Calculated properties

With GGA-PBEsol, we obtain for Cl2Pb (space group Fm-3m, No. 225) a V/N of 27.6 Å³ per atom. When Cl2Pb (Pnma) is measured, the volume is 25.91 Å³/atom (diffraction).
Calculations on ScAl2N3 (space group P3m1) with GGA-PBEsol yield a V/N of 11.7 Å³ per atom.
Calculations on tetragonal O3PbTi (space group P4mm, No. 99) (+0.8% equibiaxial strain in (001)) with GGA-PBEsol yield a V/N of 12.6 Å³ per atom. When unstrained O3PbTi (P4mm) is measured, the volume is 12.66 Å³/atom (90 K, diffraction).
With EAM (force field), we obtain for Ti2WAl5 (space group P4/mmm) a V/N of 17.0 Å³ per atom.